rev-vdW-DF2 run on Br2Pb (Pnma, orthorhombic), +2% [100] uniaxial strain finished: a-axis lattice constant = 7.690 Å, unit cell dimension b = 4.437 Å, c = 12.95 Å, volumetric mass density = 5.519 g/cm³, avg. NN distance rNN = 3.060 Å, minimum distance from Pb to its nearest neighbors = 3.060 Å; vs expt.: unstrained Br2Pb (orthorhombic, Pnma): density 6.69 g/cm³ (298 K)
r²SCAN run on Ga4O8Si (C2/m, monoclinic), P = 1.5 GPa finished: a-axis lattice constant = 12.26 Å, unit cell dimension b = 2.946 Å, c = 9.312 Å, volumetric mass density = 5.323 g/cm³, avg. NN distance rNN = 1.820 Å, average distance from the Ga site to its first coordination shell = 1.924 Å
r²SCAN run on Pt3PdGe2Si2 (Pm), -1.6% uniaxial strain along [100] finished: a-axis lattice constant = 5.604 Å, unit cell dimension b = 3.655 Å, c = 6.112 Å, volumetric mass density = 11.85 g/cm³, avg. NN distance rNN = 2.431 Å, minimum distance from Pd to its nearest neighbors = 2.476 Å
r²SCAN run on alpha-P2W, -2.4% [001] uniaxial strain finished: a-axis lattice constant = 8.499 Å, unit cell dimension b = 3.216 Å, c = 7.295 Å, volumetric mass density = 9.324 g/cm³, avg. NN distance rNN = 2.378 Å, minimum distance from W to its nearest neighbors = 2.435 Å; vs expt.: P2W (alpha, monoclinic OsGe2-type, C2/m): a = 8.49, b = 3.162, c = 7.456 Å (single crystal, single-crystal X-ray diffraction, on the paper's own axes); unstrained P2W (α, C2/m): density 9.3 g/cm³
GGA-PBE run on GdCo5 (P6/mmm), -1.5% uniaxial strain along [0001] finished: a-axis lattice constant = 4.959 Å, c = 3.895 Å, volumetric mass density = 9.049 g/cm³, avg. NN distance rNN = 2.491 Å, minimum distance from Co to its nearest neighbors = 2.417 Å, distance from Co to its farthest first-shell neighbor = 2.479 Å; vs expt.: unstrained GdCo5 (CaCu5 type, P6/mmm): a = 4.974, c = 3.974 Å (polycrystal, X-ray diffraction), density 8.8 g/cm³
GGA-PBEsol run on CrSi2 (P6422, hexagonal), +1.2% [0001] uniaxial strain finished: a-axis lattice constant = 4.355 Å, c = 6.391 Å, volumetric mass density = 5.133 g/cm³, avg. NN distance rNN = 2.473 Å, minimum distance from Si to its nearest neighbors = 2.472 Å, distance from Si to its farthest first-shell neighbor = 2.517 Å; vs expt.: unstrained CrSi2 (C40 (CrSi2 type), P6222): a = 4.43, c = 6.365 Å; unstrained CrSi2 (C40, P6222): density 4910 kg/m³
GGA-PBE run on AlGa3In2N6 (Cm, monoclinic) finished: a-axis lattice constant = 12.29 Å, unit cell dimension b = 3.307 Å, c = 7.866 Å, volumetric mass density = 5.911 g/cm³, avg. NN distance rNN = 1.979 Å, lattice angle β of the conventional cell = 105.0 degrees
rVV10 run on Ge2As2Te5 (P-3m1), -1.2% biaxial strain in the (0001) plane finished: a-axis lattice constant = 4.174 Å, c = 17.13 Å, volumetric mass density = 5.996 g/cm³, avg. NN distance rNN = 2.945 Å, minimum distance from Te to its nearest neighbors = 2.877 Å, distance from Te to its farthest first-shell neighbor = 3.079 Å; vs expt.: unstrained Ge2As2Te5 (trigonal, P-3m1): a = 4.084, c = 17.01 Å, density 6.3 g/cm³ (X-ray density)
GGA-PBE run on AgAl (Pmmn, orthorhombic) finished: a-axis lattice constant = 3.098 Å, unit cell dimension b = 3.932 Å, c = 5.529 Å, volumetric mass density = 6.649 g/cm³, avg. NN distance rNN = 2.718 Å, minimum distance from Ag to its nearest neighbors = 2.718 Å
GGA-PBEsol run on cubic Ba2BiTaO6 (Fm-3m), +2% uniaxial strain along [111] finished: a-axis lattice constant = 8.583 Å, volumetric mass density = 7.993 g/cm³, avg. NN distance rNN = 2.214 Å, minimum distance from O to its nearest neighbors = 1.983 Å, distance from O to its farthest first-shell neighbor = 1.983 Å, mean ε_trans = -0.787 %
GGA-PBEsol run on BiMnPbSr (I4/mmm, tetragonal) (remark: not the ground state) finished: a-axis lattice constant = 4.500 Å, c = 22.55 Å, volumetric mass density = 8.129 g/cm³, avg. NN distance rNN = 3.039 Å
PBE+U run on CoCsGeO4 (Pna21, orthorhombic) finished: a-axis lattice constant = 9.679 Å, unit cell dimension b = 9.707 Å, c = 5.575 Å